Calculated properties

- tetragonal platinum(II) sulfide [P4₂/m, No. 84], iridium-on-platinum substitution (Ir_Pt) (site 1 of 3), 1/16 substitution: HSE06 calculated widest gap in the density of states around EF 1.139 eV, calculated energy separation between the highest filled and lowest empty states 1.139 eV, net magnetic moment of the simulation cell (spin only) 1 μB, highest spin moment of any atom 0.674 μB [measured: undoped PtS (P42/mmc): optical gap = 0.8 eV (298 K)]
- trigonal InSiTe3 [P-31m], Er replacing In, substituted fraction x = 1/6: HSE06+D3(BJ) calculated widest gap in the density of states around EF 0.847 eV, calculated energy separation between the highest filled and lowest empty states 0.847 eV, net magnetic moment of the simulation cell (spin only) 3 μB, highest spin moment of any atom 3.007 μB
- monoclinic In₅GaAs₅Sb [Cm, No. 8], neutral vacant arsenic site (Va_As) (site 5 of 5), simulation box of 36 atoms: PBEsol calculated widest gap in the density of states around EF 0.222 eV, calculated energy separation between the highest filled and lowest empty states 0.000 eV
- monoclinic HfZr₂TiS₈ [Cm, No. 8], neutral vacant sulfur site (Va_S) (site 6 of 8), simulation box of 24 atoms: HSE06+D3(BJ) (remark: doubtful: the moment doesn't fit the electron count, so bands are partly filled on this k-mesh) calculated widest gap in the density of states around EF 0.235 eV, calculated energy separation between the highest filled and lowest empty states 0.000 eV, net magnetic moment of the simulation cell (spin only) 1.5 μB, highest spin moment of any atom 0.296 μB
- tetragonal MgVO₂ [I4₁/amd, No. 141], molybdenum-on-vanadium substitution (Mo_V), 1/8 substitution: r2SCAN calculated widest gap in the density of states around EF 0.431 eV, calculated energy separation between the highest filled and lowest empty states 0.431 eV
- černýite (copper cadmium tin sulfide), titanium-on-cadmium substitution (Ti_Cd), 1/4 substitution: HSE06 calculated widest gap in the density of states around EF 0.239 eV, calculated energy separation between the highest filled and lowest empty states 0.000 eV, net magnetic moment of the simulation cell (spin only) 0.000 μB, highest spin moment of any atom 0.003 μB [measured: undoped Cu2CdSnS4 (I-42m): band gap = 1.38 eV]
- InGa5P3As3 [Pmm2]: HSE06 calculated widest gap in the density of states around EF 1.663 eV, calculated energy separation between the highest filled and lowest empty states 1.663 eV
- hexagonal GaAl₂P₃ [P6₃mc, No. 186]: GW (G0W0@r2SCAN) calculated widest gap in the density of states around EF 2.386 eV, calculated energy separation between the highest filled and lowest empty states 2.386 eV
- orthorhombic Fr₂PtTe₂ [Immm, No. 71], neutral vacant platinum site (Va_Pt), simulation box of 35 atoms: DSH (remark: doubtful) calculated widest gap in the density of states around EF 1.333 eV
- delafossite copper aluminum oxide [R3̄m, No. 166], silver-on-aluminum substitution (Ag_Al), 1/16 substitution: HSE06 calculated widest gap in the density of states around EF 2.247 eV, calculated energy separation between the highest filled and lowest empty states 1.042 eV, net magnetic moment of the simulation cell (spin only) 2 μB, highest spin moment of any atom 0.779 μB
- filled skutterudite ThFe₄P₁₂: AM05+U calculated widest gap in the density of states around EF 0.495 eV, calculated energy separation between the highest filled and lowest empty states 0.495 eV
- Gd3AlO6 [Cmc21], neutral Gd vacancy (site 2 of 2), 40-atom cell: HSE06 (remark: doubtful) calculated widest gap in the density of states around EF 4.480 eV, calculated energy separation between the highest filled and lowest empty states 0.000 eV, net magnetic moment of the simulation cell (spin only) 74 μB, highest spin moment of any atom 6.850 μB
- triclinic Al₇P₃As₄ [P1, No. 1], neutral vacant aluminum site (Va_Al) (site 6 of 7), simulation box of 28 atoms: DD-RSH-CAM (remark: doubtful) calculated widest gap in the density of states around EF 1.125 eV
- Sn₂S₃Se, iodine-on-selenium substitution (I_Se) in a sheet, 1/6 substitution: HSE06 calculated widest gap in the density of states around EF 1.858 eV, calculated energy separation between the highest filled and lowest empty states 0.000 eV
- BaSrNCl [R3m], Pb substituting for Sr, 1 in 7: HSE06 calculated widest gap in the density of states around EF 2.377 eV, calculated energy separation between the highest filled and lowest empty states 2.377 eV
- RaB2PbO6 [R-3], neutral B vacancy, 30-atom cell: r2SCAN calculated widest gap in the density of states around EF 1.358 eV, calculated energy separation between the highest filled and lowest empty states 1.358 eV
- 4H-SnS2 [P63mc], Be substituting for Sn, 1 in 8: rVV10 calculated widest gap in the density of states around EF 0.776 eV, calculated energy separation between the highest filled and lowest empty states 0.776 eV [measured: undoped SnS2 (4-layer polytype, P63mc): band gap = 2.22 eV (optical absorption)]
- monoclinic Ga₃P₂As [C2/m, No. 12], neutral phosphorus interstitial (Pᵢ), simulation box of 36 atoms: WC calculated widest gap in the density of states around EF 0.235 eV, calculated energy separation between the highest filled and lowest empty states 0.000 eV
- CdHg5Te6 [P3m1], neutral Te vacancy (site 5 of 6), 36-atom cell: HSE12s calculated widest gap in the density of states around EF 0.283 eV, calculated energy separation between the highest filled and lowest empty states 0.283 eV
- monoclinic Sr₂AlGeP [P2₁/m, No. 11], bismuth-on-germanium substitution (Bi_Ge), 1/8 substitution: r2SCAN calculated widest gap in the density of states around EF 0.466 eV, calculated energy separation between the highest filled and lowest empty states 0.000 eV
- orthorhombic NbBr₂I₂ [Immm, No. 71], selenium-on-bromine substitution (Se_Br), 1/12 substitution: GW (G0W0@r2SCAN) calculated widest gap in the density of states around EF 1.513 eV, calculated energy separation between the highest filled and lowest empty states 1.513 eV
- orthorhombic WMo₃Se₈ [Imm2, No. 44], neutral vacant selenium site (Va_Se) (site 3 of 4), simulation box of 24 atoms: HSE06 calculated widest gap in the density of states around EF 0.623 eV, calculated energy separation between the highest filled and lowest empty states 0.623 eV
- scheelite-type YVO4 [I41/a], Ce substituting for Y, 12.5% Ce: HSE06 calculated widest gap in the density of states around EF 2.971 eV, calculated energy separation between the highest filled and lowest empty states 1.313 eV, net magnetic moment of the simulation cell (spin only) 1 μB, highest spin moment of any atom 0.952 μB [measured: undoped YVO4 (I41/amd): band gap = 3.7 eV (phosphor host, Eu activated)]
- orthorhombic InGa₃Al₂P₆ [C222, No. 21], neutral gallium interstitial (Gaᵢ), simulation box of 24 atoms: HSE06 calculated widest gap in the density of states around EF 0.281 eV, calculated energy separation between the highest filled and lowest empty states 0.000 eV